Calculated properties

We ran GGA-PBE on beta-Li3PO4 in Pmn21 (-0.75% biaxial strain in the (100) plane) and found that its longest P–neighbour distance in the first coordination sphere is 1.561 Å and its out-of-plane strain ε⊥ for the (100) orientation is 0.575 %. We ran PET-OMAD-S (machine-learned potential) on InGaAlAs3 in P1 and found that its compression modulus is 61 GPa. When C3Si in P-4m2 (+2% (001) biaxial strain, out-of-plane dimension fixed) is calculated with rSCAN, the strain energy is 12.96 meV/atom and the ⟨σ∥⟩ (tension positive) is 12.66 GPa. When In2BAlAs4 in P3m1 is calculated with GGA-PBE (remark: doubtful: it includes the strain energy of another functional's geometry), the ΔEf is 0.0 eV atom⁻¹. We ran DFT-LDA on CdZnSSe in P3m1 (-2.4% uniaxial strain along [0001], other dimensions held) (remark: without LO-TO splitting) and found that its highest optical phonon frequency at Γ is 298 1/cm. When Si5C in I-4m2 (-1% [001] uniaxial strain) is calculated with r²SCAN, the cell volume per atom is 16 Å3/atom. When aluminum orthotantalate in C2/m ((001) plane strained biaxially by +1.5%) is calculated with GGA-PBE, the cell volume per atom is 12 Å3/atom. In the lab, unstrained AlTaO4 (C2/m) shows a volume of 11.73 Å³/atom (diffraction). When Mg4CePtAg2 in R-3m is calculated with GGA-PBE (remark: doubtful: it includes the strain energy of another functional's geometry), the ΔEf is -0.3 eV atom⁻¹. We ran GGA-PBEsol on Sr3HfVO7 in I4mm and found that its net spin moment is 0.1 Bohr magnetons per atom. When AgCuAl in Imm2 (P = 3 GPa) is calculated with GGA-PBEsol, the cell parameter a is 3.002 Å, the lattice parameter b is 3.222 Å, the c is 8.598 Å, the ρ_calc is 7.923 g/cc and the nearest-neighbor distance averaged over all atoms is 2.578 Å. When tungsten(IV) sulfide in P63/mmc (under uniaxial strain of +3% in the [11-20] direction, other dimensions fixed) is calculated with PBE0, the theoretical VBM–CBM gap is 2.1 eV. In experiments on unstrained WS2 (P63/mmc), the band gap is 1.4 eV (bulk, indirect). We ran revPBE on a nanosheet of tantalum(IV) telluride (remark: doubtful) and found that its near-Fermi-level density of states (DOS, window half-width ≈ 0.2 eV) is 0.651 states/eV per atom.